Calculated properties

ScMgGaAl5 (space group P4/mmm), spin-orbit: if heavy / DFT-r2SCAN / electrical resistivity of a square nanowire 8 nm wide at 300 K (r2SCAN, with any SOC correction) 22.4 μΩ-cm
FeVO4 (space group Cmcm) / r2SCAN+U / bulk modulus 101 GPa [measured: FeVO4 (P2/c): bulk modulus = 174 GPa (high-pressure powder XRD)]